| Formula | Space group | expt. | Theory | Longitudinal sound speed [km s⁻¹] | Transverse sound velocity [km s⁻¹] | Debye temp. [K] |
|---|---|---|---|---|---|---|
| KAl3(SO4)2(OH)6 | R-3m | - | r2SCAN+D4 | 7.07 | 4.41 | 677 |
| CoSb3 | Im-3 | longitudinal speed of sound 4590 m/s (skutterudite), transverse speed of sound 2.64 km/s, Debye temperature 307 K (skutterudite) | optB86b-vdW | 4.72 | 2.81 | 323 |
| fcc Ca | Fm-3m | longitudinal speed of sound 4180 m/s, or 4.18 km/s (fcc (A1), 348 K), transverse speed of sound 2.21 km/s (α (Cu type, fcc)), Debye temperature 229 K (calorimetric) | revPBE | 4.24 | 2.34 | 213 |
| tetragonal Na2Ti2As2O | I4/mmm | - | r2SCAN+rVV10 | 5.54 | 3.19 | 394 |
| orthorhombic YNiC2 | Amm2 | YNiC2 (Cm): Debye temperature 620 K (polycrystal, calorimetric, relaxation calorimetry) | RPBE | 6.82 | 3.98 | 561 |
| chalcopyrite CuGaSe2 | I-42d | Debye temperature 262 K (calorimetric, specific heat) | revPBE | 4.20 | 2.31 | 266 |
| rock-salt NaF | Fm-3m | longitudinal speed of sound 5.67 km/s (298 K), transverse speed of sound 3.34 km/s (rock salt, polycrystal), Debye temperature 491 K | DFT-LDA | 6.04 | 3.51 | 510 |
| PbTaSe2 | P-6m2 | Debye temperature 161 K (from the low-temperature heat capacity, on a single crystal) | DFT (PBE) | 3.13 | 1.58 | 166 |